First-principles data

Calculations on Al3B5Sb5As3 (P3m1) with DFT-r2SCAN yield a computed E_gap of 0.00 eV.

With EAM (force field), we obtain for Pd5Al (Cmmm) (remark: without LO-TO splitting) a highest phonon wavenumber at q = 0 (without LO–TO splitting) of 273 cm⁻¹.

Calculations on SrMgPt2Si2 (P-3m1) with DFT-HSE06 (remark: doubtful: it includes the strain energy of another functional's geometry) yield an enthalpy of formation of -0.91 eV atom⁻¹.

With DFT-r2SCAN, we obtain for GdCoPbSi2 (C2) (remark: doubtful: it includes the strain energy of another functional's geometry) a total energy with respect to the I4mm-ordered phase of -8.324 meV per atom.

Calculations on ScAg2O4 (I41/a) (-0.75% strain applied along the [001] axis) with DFT-r2SCAN yield an E_strain of 0.423 meV per atom and a uniaxial stress (tension positive) of -1.510 GPa.

With DFT-r2SCAN, we obtain for Gd2S3-type yttrium oxide (+1.6% biaxial strain parallel to (001)) a first-shell O bond distance (max.) of 2.591 Å and a lattice strain Δd/d_0 of the (001) planes of -1.583 %.

Calculations on Sr3Mo2Se7 (I4/mmm) with DFT-HSE06 yield a DOS near E_F (about ±0.4 eV) of 0.283 states/eV per atom, a near-E_F spin polarization of 60.65 % and a max. atomic spin moment m_s of 1.705 Bohr magnetons.

Measurements on MoO3 (orthorhombic alpha-MoO3, Pnma) find a smallest direct gap of 3.2 eV (nanostructure, diffuse reflectance spectroscopy). Calculations on alpha-molybdenum trioxide with DFT-HSE06 yield a computed lowest direct bandgap of 4.173 eV.

With DFT-HSE06, we obtain for Mg3SnSi2O8 (C2/m) (+2% biaxial strain parallel to (100)) a lattice parameter a of 11.47 Å, a cell parameter along the b axis of 5.943 Å, a length of lattice vector c of 5.050 Å, a calculated density of 3.638 g/cm³, a ⟨d_NN⟩ of 1.791 Å and a minimum first-shell coordination distance d_min of O of 1.630 Å.

Calculations on GeSi12C (R3m) with MACE-MPA-0 (machine-learned potential) yield a minimum optical phonon frequency ω_min at the Γ point (imaginary modes negative) of 53.75 cm⁻¹.

Calculations on CdSn2Se3 (Immm) with SOGGA yield a V/N of 24.7 A^3/atom.

Calculations on NaUF6 (R-3) with DFT-PBEsol yield a magnetization M of 0.12 μB/atom.

Calculations on RhTeBr (P3m1) with vdW-DF yield an arithmetic mean of the Voigt and Reuss shear moduli of 12.88 GPa, an E_VRH of 33.34 GPa, an elastic tensor component C11 of 79.70 GPa, an elastic tensor component C12 of 29.00 GPa and an elastic tensor component C13 of 12.75 GPa.

Calculations on Ag2Te3 (Immm) with r2SCAN+SOC yield an enthalpy of formation of 0.04 eV atom⁻¹.

With DFT-PBEsol, we obtain for Ti2RuSi2 (P4/mbm) (-1.6% strain applied along the [100] axis) a V/N of 14.2 A^3/atom.

With DFT-HSE06, we obtain for Co2PdFe4 (I4mm) (-1.6% biaxial strain in the (110) plane) a computed E_gap of 0.00 eV.

With WC, we obtain for AgCoS2 (P63/mmc) a computed E_gap of 0.20 eV.

Calculations on Fe3Al2Si (P-3m1) with DFT-PBEsol yield a B_0 of 215 GPa.

As measured, unstrained PbTe (phase not stated) has a band gap of 0.3 eV (300 K, direct, at L point). With WC, we obtain for lead telluride (P63/mmc) (-2% strain applied along the [0001] axis) a computed E_gap of 0.00 eV.

With DFT-PBEsol, we obtain for RbGaHf2O6 (P4/mmm) (+1.5% biaxial strain parallel to (110)) (remark: doubtful) a directional harmonic mean hole mass ⟨1/m_h*⟩⁻¹ of 1.846 m₀.

Experiment gives unstrained HfSiO4 (I41/amd) a volume of 10.73 Å³/atom (diffraction). Calculations on HfSiO4 (F-43m) (+1.2% uniaxial strain along [110]) with MACE-MPA-0 (machine-learned potential) yield a V/N of 23.4 A^3/atom.

Calculations on PdFe (Pm-3m) with DFT-PBEsol (remark: not the ground state) yield an enthalpy of formation of 0.10 eV atom⁻¹.

With DFT-HSE06, we obtain for Mg3LiAg2 (P4/mmm) a computed E_gap of 0.00 eV.

Calculations on VRh (P4/mmm) with DFT-HSE06 yield a computed E_gap of 0.00 eV.